Calculated properties

Formula  Symmetry  System  Theory  Remark  Result  lab value
rhombohedral F3MoNa3O3  #146  -1.5% biaxial strain in the (0001) plane  DFT (r2SCAN)  -  volume 12.9 Å³ per atom  unstrained F3MoNa3O3 (R3): volume = 13.31 Å³/atom (diffraction)
rhombohedral BiGaTe2  #166  -  DFT (PBEsol)  -  volume 29.6 Å³ per atom  -
tetragonal Ba2O6PbZr  #87  -  DFT (PBEsol)  -  volume 15.0 Å³ per atom  -
hexagonal Cu4Sn2Ti3  #189  -  r2SCAN+SOC  -  volume 15.9 Å³ per atom  -
monoclinic CdHg2STe3Zn  #6  -  Stillinger-Weber (force field)  -  bulk modulus 50 GPa  -
tetragonal BiLaO4  #88  -  r2SCAN+D3(BJ)  -  mean electron effective mass 0.48 electron masses  -
hexagonal NTi2  #194  -  DFT (PBEsol)  -  formation energy -1.01 eV per atom  NTi2 (P42/mnm): formation enthalpy = -397.4 kJ/mol (handbook value quoted as experimental)
rhombohedral GaIn3S2Se2  #160  -  PBEsol+D3  -  hole mass (harmonic mean over directions) 0.170 m_e; shear modulus (Hill average) 20.96 GPa; Young's modulus (Hill average) 53.31 GPa; elastic constant C11 81.11 GPa; elastic constant C12 28.18 GPa  -
tetragonal HfO8SiZr2  #111  -  hybrid DFT (HSE06)  doubtful: it includes the strain energy of another functional's geometry  formation energy -3.46 eV per atom  -
tetragonal ReTa5  #123  -  SevenNet-l3i5 (machine-learned potential)  -  formation energy -0.17 eV per atom  -
orthorhombic Cl3K2Tl  #71  +0.5% biaxial strain in the (100) plane  DFT (r2SCAN)  -  volume 32.1 Å³ per atom  -
cubic F4Ge  #217  at 1 GPa  r2SCAN+D3(BJ)  without LO-TO splitting  highest zone-center phonon frequency 755 cm⁻¹  -
NaSnP  P3m1  -  DFT (PBEsol)  -  calculated smallest direct gap 1.323 eV  -
tetragonal Pt6ScZn  #123  -  DFT (r2SCAN)  -  volume 15.2 Å³ per atom  -
VCr3Ru4  Im-3m  -  DFT (PBEsol)  -  bulk modulus 261 GPa  -
orthorhombic AsCaP3Pd2  #44  -1.2% biaxial strain in the (001) plane  DFT (PBEsol)  -  volume 19.1 Å³ per atom  -
Cu2ZnGeS3Te  Cm  +3% shear strain between [001] and [010]  SevenNet-l3i5+D3(BJ) (machine-learned potential)  -  lowest optical phonon at the zone centre (negative if imaginary) 59.51 cm⁻¹  -
tetragonal Au3CsRb2  #123  -  hybrid DFT (HSE06)  -  calculated smallest direct gap 1.756 eV  -
LaLu3N2Se2F2  Cm  +1% biaxial strain in the (010) plane  hybrid DFT (HSE06)  -  calculated band gap 2.38 eV  -
CrB-type BNb  -  +1.6% biaxial strain in the (001) plane  hybrid DFT (HSE06)  -  volume 11.5 Å³ per atom  unstrained BNb (Cmcm): volume = 11.39 Å³/atom (diffraction)
tetragonal Cu2Ge2Y  #139  -  DFT (r2SCAN)  -  density 7.193 g/cm³; mean distance to the nearest neighbour 2.557 Å; lattice constant a 4.033 Å; lattice constant c 10.25 Å; mean distance from the Cu site to its 4 nearest neighbours 2.420 Å  a = 4.035, c = 10.303 Å (CeAl2Ga2 type)
monoclinic GaIn5Te4  #12  -  DFT (PBEsol)  -  formation energy -0.22 eV per atom  -
InPSSe3  P1  -  DFT (PBEsol)  -  mean electron effective mass 0.93 electron masses  -
monoclinic As2Cd2PSbSi2  #5  +2% uniaxial strain along [010], other dimensions held  DFT (PBEsol)  -  energy relative to the unstrained cell 2.903 meV/atom; uniaxial stress, positive in tension 1.896 GPa  -
orthorhombic CaGe4Ir4Sr  #65  -  MS-PBEl  -  calculated band gap 0.00 eV  -
tetragonal GeO4Sr2  #139  +2% biaxial strain in the (001) plane  DFT (PBEsol)  -  lowest optical phonon at the zone centre (negative if imaginary) 118.5 cm⁻¹; mean electronic relative permittivity 4.109; long-wavelength refractive index (mean over directions) 2.027; birefringence (extraordinary less ordinary index) -0.015  -
trigonal As2F2O6Zr  #164  at 8 GPa  r2SCAN0  -  calculated smallest direct gap 6.841 eV  -
tetragonal Cs4Li4SeTe3  #107  -  DFT (r2SCAN)  -  calculated smallest direct gap 2.736 eV  -
rhombohedral Ca2IInO6  #146  -  LC-ωPBE  -  calculated smallest direct gap 8.022 eV; shear modulus (Hill average) 32.49 GPa; Young's modulus (Hill average) 85.63 GPa; elastic constant C11 129.6 GPa; elastic constant C12 58.53 GPa; elastic constant C13 55.45 GPa  -
tetragonal Pd2Si  #139  -  PBEsol+DMFT  -  largest lasting moment of a d shell in the paramagnet 0.022 μB; largest instantaneous moment of a d shell 0.757 μB; mass enhancement of the quasiparticles 1.021  -
monoclinic BiI2SbTe2  #6  -  HSE06+D3  -  lowest optical phonon at the zone centre (negative if imaginary) 43.18 cm⁻¹  -
La2Ru2GeSi  P4mm  at 4 GPa  CHGNet 0.3.0 (machine-learned potential)  without LO-TO splitting  highest zone-center phonon frequency 254 cm⁻¹  -